C7H11NOS (P-1): calculated and measured properties

Volume
- calculated, r2SCAN+rVV10: 8.36 Å³/atom
- experiment: 8.99 Å³/atom (292 K, diffraction)